Simulation summary

Formula, Space group, Case, measured, Functional, Remark, Result
MgZn3Hg2S6, P1, -, -, AM05, -, hole effective mass mh* harmonically averaged over directions 0.399 m_0
C6H18Cr2N12, R-3, at 1 GPa, -, HSE06 hybrid DFT, doubtful, hole effective mass mh* harmonically averaged over directions 5.204 m_0
Pb2MoWO8, I-4, on the lattice of Ba2MoWO8, -, GGA-PBEsol, -, hole effective mass mh* harmonically averaged over directions 1.747 m_0
Ga2B3N5, Cm, +1.5% biaxial strain in the (010) plane, -, GGA-PBEsol, doubtful, hole effective mass mh* harmonically averaged over directions 0.660 m_0
PbMg2Se3, P21/m, -, -, GGA-PBEsol, -, hole effective mass mh* harmonically averaged over directions 0.597 m_0
Sc2CF2, R-3m, -, -, MGGAC, doubtful, hole effective mass mh* harmonically averaged over directions 1.081 m_0
Cd3BeSeTe3, P3m1, -, -, GGA-PBEsol, -, hole effective mass mh* harmonically averaged over directions 0.220 m_0; polycrystalline shear modulus in the Voigt-Reuss-Hill approximation 16.25 GPa; aggregate Young's modulus Y (VRH) 43.64 GPa; C11 65.03 GPa; C12 34.64 GPa
C6H6In2F2O4, P-1, at 1 GPa, -, HSE06+D3, doubtful, hole effective mass mh* harmonically averaged over directions 1.426 m_0
CH4, I-43m, at 1.5 GPa, -, r²SCAN+D3(BJ), doubtful: two programs disagree under rVV10, hole effective mass mh* harmonically averaged over directions 1.547 m_0
K2MnF4, Fmmm, -, -, GGA-PBEsol, doubtful, hole effective mass mh* harmonically averaged over directions 6.388 m_0
Ca3SrTa2O9, P-3m1, -, -, r2SCAN meta-GGA, doubtful, hole effective mass mh* harmonically averaged over directions 1.790 m_0
chalcopyrite CuGaTe2, I-42d, -, "CuGaTe2 (I-42d): hole mass 0.65 m_e (powder, doped, 300 K, density-of-states mass from measured Seebeck and Hall data)", optB88-vdW, -, hole effective mass mh* harmonically averaged over directions 0.112 m_0
Zn2Cd2SSe2Te, Amm2, -, -, vdW-DF-C09, -, hole effective mass mh* harmonically averaged over directions 0.167 m_0
NaLaRuH6, F-43m, -, -, r2SCAN meta-GGA, -, hole effective mass mh* harmonically averaged over directions 3.125 m_0
Pb2HfTiO6, Fm-3m, -, -, r2SCAN meta-GGA, -, hole effective mass mh* harmonically averaged over directions 0.478 m_0
MgCdZn2O4, R3m, +2% biaxial strain in the (11-20) plane, -, GGA-PBEsol, doubtful: the gap is so narrow that the bands may be inverted, hole effective mass mh* harmonically averaged over directions 0.372 m_0